{"formula": "free-standing θ-Al2O3(001) slab (C2/m) with 6 cation layers", "case": "indexing cell 11.8 × 2.9 × 5.6 Å, biaxial strain: -2%, adsorbates: none", "xc": "r2SCAN+rVV10", "remark": "not checked against measurements", "mean bond length in cation layer 1 (counted from the surface, mean of both faces) [Å]": 1.913, "mean bond length in cation layer 2 (counted from the surface, mean of both faces) [Å]": 1.835, "mean bond length in cation layer 3 (counted from the surface, mean of both faces) [Å]": 1.838}
{"formula": "amorphous In-Ga-Zn oxide (In:Ga:Zn = 2:1:2)", "case": "Ga atom (bonded to 4 O; 3.61 Å from the defect) at an O vacancy holding one H (charge +1; as H on metal; the missing O was bonded to 1 In, 1 Ga and 1 Zn; nearest metals Ga at 1.6 Å, Zn at 2.0 Å, In at 2.4 Å, Zn at 3.5 Å and Zn at 3.7 Å)", "xc": "HSE06 on r2SCAN geometries", "remark": "such values missed their lab check; a learned potential made the glass", "quadrupole coupling C_Q of ⁷¹Ga [MHz]": -21.5}
{"formula": "NH2/NH-terminated β-Si3N4(0001) with 6.0 NH2 nm⁻² and 6.0 NH nm⁻²", "case": "surface N atom (bonded to H and Si, and to Zr of the adsorbate; accepting an H bond from N, donating an H bond to N; 0.1 Å above the adsorbate-free surface's top heavy atom) beside the adsorbed product of the step N-H* + ZrCp(NMe2)3 → N-Zr(C5H5)(NMe2)2* + HNMe2, adsorption density 0.67 nm⁻²", "xc": "r2SCAN ΔSCF on r2SCAN+rVV10 geometries", "remark": "its lab check passed, but had no case like this; the product may have lower forms", "core-level N 1s binding energy (from the vacuum level of the adsorbate-free surface, calibrated to one measured line) [eV]": 400.24, "core-level N 1s binding-energy shift (relative to the substrate's own line) [eV]": -0.18, "initial-state part of the N 1s shift (relative to the substrate's own line) [eV]": -0.07, "final-state (screening) part of the N 1s shift (relative to the substrate's own line) [eV]": -0.11}
{"formula": "gas-phase dissociative ionization e⁻ + nPrOH → CH2CH2OH⁺ (rearranged) + CH3 + 2 e⁻", "case": "parent molecule: 1-propanol", "xc": "ωB97M-V//ωB97X-D3(BJ)", "thermochemical threshold energy at 0 K [eV]": 10.10}
{"formula": "Co–Zn pair (neutral atoms, isolated)", "case": "lowest electronic state found, relative to the separated-atom limit", "xc": "scalar-relativistic Hartree-Fock", "remark": "not checked against measurements", "interaction energy (1.2 Å apart) [eV]": 40.66, "interaction energy (1.3 Å apart) [eV]": 26.80, "interaction energy (1.4 Å apart) [eV]": 18.17, "interaction energy (1.5 Å apart) [eV]": 12.68, "interaction energy (1.6 Å apart) [eV]": 9.092, "interaction energy (1.8 Å apart) [eV]": 5.120}
{"formula": "amorphous ternary oxide containing indium and gallium in a mole ratio of 1 to 2", "case": "Ga atom (bonded to 4 O; 3.30 Å from the defect) (the lower in coupling of 2 such) at an O vacancy (charge +2; the missing O was bonded to 4 Ga; nearest metals Ga at 2.1 Å, Ga at 2.1 Å, Ga at 2.1 Å, Ga at 2.2 Å and Ga at 3.3 Å)", "xc": "LAK on r2SCAN geometries", "remark": "such values missed their lab check; a learned potential made the glass", "quadrupole coupling C_Q of ⁷¹Ga [MHz]": -16.3}
{"formula": "K–Lu pair (neutral atoms, isolated)", "case": "unrestricted formalism, lowest electronic state obtained", "xc": "scalar-relativistic PBE0", "remark": "unlike r2SCAN's", "net number of unpaired spins (0.4 Å apart)": 0.00, "net number of unpaired spins (1.1 Å apart)": 2, "net number of unpaired spins (1.2 Å apart)": 2, "net number of unpaired spins (1.3 Å apart)": 2, "net number of unpaired spins (1.4 Å apart)": 2}
{"formula": "amorphous In-Ga-Zn oxide (In:Ga:Zn = 1:4:1)", "case": "Ga atom (bonded to 4 O at 1.84 to 1.88 Å), defect-free, quenched sample 1", "xc": "r2SCAN", "remark": "such values missed their lab check; a learned potential made the glass", "quadrupole coupling C_Q of ⁷¹Ga [MHz]": 8.3, "field-gradient asymmetry η": 0.70}
{"formula": "H–In pair (neutral atoms, isolated)", "case": "lowest-lying state found, classical elastic scattering, repulsive part of the interaction, vs. relative kinetic energy", "xc": "scalar-relativistic ωB97M-V", "remark": "not checked against measurements", "momentum-transfer cross section (at 100 eV) [Å²]": 1.11, "momentum-transfer cross section (at 300 eV) [Å²]": 0.531, "momentum-transfer cross section (at 1000 eV) [Å²]": 0.196, "momentum-transfer cross section (at 3000 eV) [Å²]": 0.0627}
{"formula": "O vacancy near the interfaces of HfO2 over SiO2 on Si(110)", "case": "1.6 Å into the amorphous SiO2 from interface 2, the first interface of SiO2 with HfO2, at a site bonded to 2 Si", "xc": "TASK", "remark": "one site in one model; one charge is only metastable; not converged with the cell's size; the same calculation in HSE06 missed its lab check", "transition level above valence band of Si (+2/+1) [eV]": -0.01, "transition level above valence band of Si (+2/0) [eV]": -1.39, "transition level above valence band of Si (+1/0) [eV]": -2.76}
{"formula": "amorphous ternary oxide containing indium and zinc in a mole ratio of 1 to 5", "case": "Zn atom (bonded to 4 O; 2.61 Å from the defect) at an O vacancy holding one H (charge +1; as H on metal; the missing O was bonded to 1 In and 4 Zn; nearest metals Zn at 1.8 Å, Zn at 2.2 Å, In at 2.2 Å, Zn at 2.6 Å and Zn at 2.7 Å)", "xc": "r2SCAN", "remark": "not checked against measurements; a learned potential made the glass; without the cell's charged background, about 0.2 eV higher per unit of positive charge; with the core hole its sign may differ", "initial-state Zn 1s binding-energy shift (relative to its element's mean in the defect-free film) [eV]": 0.38, "initial-state Zn 1s binding-energy shift (relative to the same atom without the defect) [eV]": 0.12}
{"formula": "the reaction Al(CH3CH(CH2)CH3)(acac)* → Al(acac)* + CH3CH(CH2)CH3* on Al-terminated θ-CuAl2(001)", "case": "acac: acetylacetonate", "xc": "harmonic transition-state theory on optB88-vdW//rev-vdW-DF2", "remark": "the same calculation in rev-vdW-DF2 missed its lab check on barriers", "log10 of the forward rate constant in s⁻¹ (200 °C)": -2.0, "log10 of the forward rate constant in s⁻¹ (300 °C)": 0.9, "log10 of the forward rate constant in s⁻¹ (400 °C)": 2.9}
{"formula": "H3PO4-promoted aqueous hydrolysis of the B–O bond in the borosilicate glass model cluster BF2–OSi(OH)3", "case": "plus 3 explicit H2O, etchant conc. 1 M, proceeding associatively", "xc": "ωB97M-V/SMD//B3LYP-D4", "remark": "this method missed its lab check", "electronic energy of the reactant complex relative to the separated reactants [kJ/mol]": -58.7, "electronic energy of the first intermediate relative to the separated reactants (adduct) [kJ/mol]": -104.6, "electronic energy of the second transition state relative to the separated reactants (2 H transfers) [kJ/mol]": -78.0, "electronic energy of the second intermediate relative to the separated reactants (adduct) [kJ/mol]": -81.3, "electronic energy of the third transition state relative to the separated reactants (B-O breaks) [kJ/mol]": -59.5, "electronic energy of the product complex relative to the separated reactants [kJ/mol]": -100.8}
{"formula": "the gas-phase dissociative ionization e⁻ + GeCl3(dmp) → GeCl2(dmp)⁺ + Cl + 2 e⁻", "case": "dmp: 3-dimethylaminopropyl", "xc": "r2SCAN-D4//ωB97X-D3(BJ)", "remark": "not checked against measurements", "thermochemical threshold energy at 0 K [eV]": 9.12}
{"formula": "MnCl2(10-14)", "case": "top Mn atom (originally bonded to 5 Cl) carrying 2 acac (the surface has 2 Cl fewer), 1.58 nm² cell", "xc": "r2SCAN+rVV10", "Bader charge of the Mn atom [e]": 1.52, "total Bader charge of the ligands [e]": -1.50, "outward displacement of the Mn atom [Å]": 0.42, "length of the Mn atom's shortest bond to the surface [Å]": 2.51, "number of the Mn atom's remaining bonds to the surface": 3}
{"formula": "IrSi", "sg": "Pnma", "case": "(102) surface, outer planes as cut: Ir/Si/Ir/Si at depths of 0.0/0.6/0.9/1.0 Å, axes: 5.6 × 3.3 × 6.3 Å", "xc": "RPBE//rev-vdW-DF2", "remark": "not checked against measurements", "work function [eV]": 4.88, "experimental value": "IrSi (Pnma): work function = 5.08 eV (photoemission in UHV)"}
{"formula": "bare Mo(110)", "case": "reaction triazole → C2H2N3* + H* (by C-H scission; triazole = 1,2,4-triazole), 1.12 nm² cell, gas at 10 Pa", "xc": "transition-state theory on rev-vdW-DF2//r2SCAN+rVV10", "remark": "this method missed its lab check on sticking probabilities; with estimated vibrations", "log10 of the net rate per site in s⁻¹, ignoring competing reactions (150 °C)": 4.2, "log10 of the net rate per site in s⁻¹, ignoring competing reactions (250 °C)": 4.4, "log10 of the net rate per site in s⁻¹, ignoring competing reactions (350 °C)": 4.4, "log10 of the net rate per site in s⁻¹, ignoring competing reactions (450 °C)": 4.4}
{"formula": "an N dangling bond (backed by three Ga) near the interface of Al2SiO5 on GaN(0001)", "case": "1.1 Å into the GaN from interface 2, the N face, (000-1), of GaN against Al2SiO5, total charge +1, reaction: among the atoms of N-H + H on an anion, a step that breaks N-H, Al-O, O-H, O-Al, Al-O and Al-O and forms N-H, Al-O, O-Al, Al-O, O-Al and O-H", "xc": "HISS", "remark": "one path at one site in one model; a more direct path may be much lower; an end point may not be fully relaxed; more than one step, with one saddle converged; not checked against measurements", "energy of the transition state relative to the neutral dangling bond alone, H2 in the gas and a hole at the valence edge of GaN [eV]": -3.16}
{"formula": "unsupported (110) nanosheet comprising 8 cationic layers of t-Hf0.5Zr0.5O2 (P42/nmc)", "case": "indexing cell: 3.6 × 3.6 × 5.2 Å, cation order: alternating Hf/Zr planes, H2O coverage: 2 per 26 Å² cell on each face", "xc": "r2SCAN on r2SCAN+rVV10 geometries", "remark": "not checked against measurements; it may have no barrier to the lower form; sensitive to the arrangement of H; only metastable", "magnitude of the difference between its faces' vacuum levels [eV]": 0.00}
{"formula": "aminated m-HfO2(001) surface with bridging NH2 and bridging OH coverages of 3.8 and 3.8 nm⁻², respectively", "case": "O atom (in C2H3O2; bonded to C, and to 2 Hf of the surface) of reacted acetic acid (split into C2H3O2 (on Hf) and H (on N)), adsorption density 0.95 nm⁻²", "xc": "PBEsol ΔSCF on r2SCAN+rVV10 geometries", "remark": "not checked against measurements; the surface is metastable, as it has a lower form; other products may be lower", "core-level O 1s binding-energy shift (relative to O bonded to C in gaseous AcOH) [eV]": -1.78}
{"formula": "clean (110) facet of W", "case": "full inhibitor layer of CF3C2H4SH (bound by CF3C2H4SH → C3H4SF3* + ½ H2), surface cell area 1.48 nm², 6.1 molecules nm⁻²", "xc": "RPBE//r2SCAN+rVV10", "remark": "r2SCAN+rVV10 missed its lab check on layers' densities and losses; its electronic state is in doubt", "mean reaction energy per molecule [eV]": -0.82, "reaction energy of putting back the most weakly held molecule [eV]": 0.29}
{"formula": "water-solvated [Ta(H3SiO4)(OH)4(H2O)] complex", "case": "distorted octahedral, singlet, ligand bound by 1 O, protonated at O ×3; ligand, in any protonation state: silicate", "xc": "ωB97M-V/SMD//B3LYP-D4 with no outer waters", "HOMO energy [eV]": -11.032, "LUMO energy (may be a diffuse state) [eV]": 0.561, "continuum solvation energy [kJ/mol]": -137.9, "dipole moment [D]": 8.94}
{"formula": "the reaction C2H6* → 2 CH3* on Si/Ti-terminated C54-TiSi2(131) (axes a < b < c)", "xc": "r2SCAN+rVV10//rev-vdW-DF2", "remark": "not checked against measurements", "reaction energy (each species adsorbed separately) [eV]": 0.04}
{"formula": "CH3CO dissociation into CH3 and CO on the Ni-terminated (100) surface of δ-Ni2Si (lattice axes b < a < c)", "xc": "harmonic transition-state theory on rev-vdW-DF2", "remark": "this method missed its lab check on barriers", "log10 of the forward rate constant in s⁻¹ (200 °C)": 4.2, "log10 of the forward rate constant in s⁻¹ (300 °C)": 5.9, "log10 of the forward rate constant in s⁻¹ (400 °C)": 7.0, "log10 of the backward rate constant in s⁻¹ (300 °C, per site at unit coverages)": 1.0}